Ba2CN2Br2 in C2/m, #12, -1.5% biaxial strain in the (001) plane, other dimensions held / HSE06+BSE / exciton binding energy (lowest direct state) 1.183 eV / lowest optically allowed excitonic transition energy 4.652 eV / refractive index at 589 nm including excitonic effects 2.008
cubic double perovskite InKCs2Cl6 / HSE06+BSE / exciton binding energy (lowest direct state) 1.391 eV / lowest optically allowed excitonic transition energy 4.178 eV / refractive index at 589 nm including excitonic effects 1.770
ZnAlBO4 in I-4, -0.8% biaxial strain in the (001) plane / HSE06+BSE / exciton binding energy (lowest direct state) 0.594 eV / lowest optically allowed excitonic transition energy 5.862 eV / refractive index at 589 nm including excitonic effects 1.775
PbSrS2O8 in P-3m1, #164 / HSE06+BSE / exciton binding energy (lowest direct state) 1.211 eV / lowest optically allowed excitonic transition energy 4.440 eV / refractive index at 589 nm including excitonic effects 1.822
BaAl2Ge2O8 in P-3 / HSE06+BSE / exciton binding energy (lowest direct state) 1.050 eV / lowest optically allowed excitonic transition energy 4.989 eV / refractive index at 589 nm including excitonic effects 1.715
BaRbSbCl6 in P312, #149 / HSE06+BSE / exciton binding energy (lowest direct state) 1.290 eV / lowest optically allowed excitonic transition energy 3.211 eV / refractive index at 589 nm including excitonic effects 1.981
Cs2RbAsF6 in Fm-3m, +1.6% uniaxial strain along [110] / HSE06+BSE / exciton binding energy (lowest direct state) 1.444 eV / lowest optically allowed excitonic transition energy 4.360 eV / refractive index at 589 nm including excitonic effects 1.665
CsYS2 in R-3m / HSE06+BSE / exciton binding energy (lowest direct state) 0.418 eV / lowest optically allowed excitonic transition energy 3.211 eV / refractive index at 589 nm including excitonic effects 2.404
ScAgFr2Br2Cl4 in I4/mmm, #139 / HSE06+BSE / exciton binding energy (lowest direct state) 0.981 eV / lowest optically allowed excitonic transition energy 3.518 eV / refractive index at 589 nm including excitonic effects 1.983
LuMoO4Cl in P-1, +2% biaxial strain in the (001) plane / HSE06+BSE (remark: doubtful) / exciton binding energy (lowest direct state) 0.900 eV / refractive index at 589 nm including excitonic effects 2.063
SiO2 in Cc / HSE06+BSE / exciton binding energy (lowest direct state) 1.303 eV / refractive index at 589 nm including excitonic effects 1.538 [experimental value: refractive index 1.47 (tridymite, at 589 nm, average over directions); SiO2 (α-quartz, P3121): exciton binding energy 0.6 eV (single crystal, approximate, absorption edge minus first exciton peak)]
LiNaGeF6 in P312, #149 / HSE06+BSE / exciton binding energy (lowest direct state) 3.215 eV / lowest optically allowed excitonic transition energy 6.371 eV / refractive index at 589 nm including excitonic effects 1.451
SrCaWMoO8 in I-4 / HSE06+BSE / exciton binding energy (lowest direct state) 1.867 eV / lowest optically allowed excitonic transition energy 3.957 eV / refractive index at 589 nm including excitonic effects 2.015
Mg2SiO4 in Fd-3m / HSE06+BSE / exciton binding energy (lowest direct state) 0.624 eV / refractive index at 589 nm including excitonic effects 1.742 [experimental value: Mg2SiO4 (forsterite): refractive index 1.67 (at 589 nm, single value for birefringent crystal)]
theta-Al2O3 in C2/m, #12 / HSE06+BSE / exciton binding energy (lowest direct state) 0.546 eV / lowest optically allowed excitonic transition energy 6.303 eV / refractive index at 589 nm including excitonic effects 1.774 [experimental value: Al2O3 (R-3c): exciton binding 0.13 eV (from a model of the critical points, by vacuum ultraviolet spectroscopy); Al2O3 (phase not stated): refractive index 1.77 (approximate)]
HgB2C8N8 in P-3m1, #164, +3% biaxial strain in the (0001) plane, other dimensions held / HSE06+BSE / exciton binding energy (lowest direct state) 2.214 eV / lowest optically allowed excitonic transition energy 5.474 eV / refractive index at 589 nm including excitonic effects 1.613
HfMgO3 in R-3, #148 / HSE06+BSE / exciton binding energy (lowest direct state) 0.997 eV / lowest optically allowed excitonic transition energy 5.862 eV / refractive index at 589 nm including excitonic effects 2.030
tetragonal WCaO4, -0.75% biaxial strain in the (001) plane / HSE06+BSE / exciton binding energy (lowest direct state) 1.405 eV / lowest optically allowed excitonic transition energy 4.611 eV / refractive index at 589 nm including excitonic effects 2.053 [experimental value: unstrained WCaO4 (scheelite, I41/a): refractive index 1.92 (at 589 nm, mean index)]
ordered Ti0.5Zr0.5O2 in Pmc2_1, #26 / G0W0+BSE / exciton binding energy (lowest direct state) 1.128 eV / lowest optically allowed excitonic transition energy 4.110 eV / refractive index at 589 nm including excitonic effects 1.918 [experimental value: Ti0.5Zr0.5O2 (Pbcn): refractive index 2.2 (film, at 500 nm)]
Li2PbF6 in P-31m / HSE06+BSE / exciton binding energy (lowest direct state) 2.149 eV / lowest optically allowed excitonic transition energy 3.468 eV / refractive index at 589 nm including excitonic effects 1.682
NaInS2 in P-3m1 / HSE06+BSE / exciton binding energy (lowest direct state) 0.307 eV / refractive index at 589 nm including excitonic effects 2.647
NaBO2 in Cmc2_1, #36 / HSE06+BSE / exciton binding energy (lowest direct state) 1.364 eV / lowest optically allowed excitonic transition energy 4.547 eV / refractive index at 589 nm including excitonic effects 1.581 [experimental value: NaBO2 (R-3c): refractive index 1.461 (at 589 nm, least principal value)]
VRb3O4 in P-43m, #215 / HSE06+BSE / exciton binding energy (lowest direct state) 1.511 eV / lowest optically allowed excitonic transition energy 2.643 eV
ZnLiPO4 in I-4, #82 / HSE06+BSE / exciton binding energy (lowest direct state) 1.427 eV / lowest optically allowed excitonic transition energy 5.652 eV / refractive index at 589 nm including excitonic effects 1.659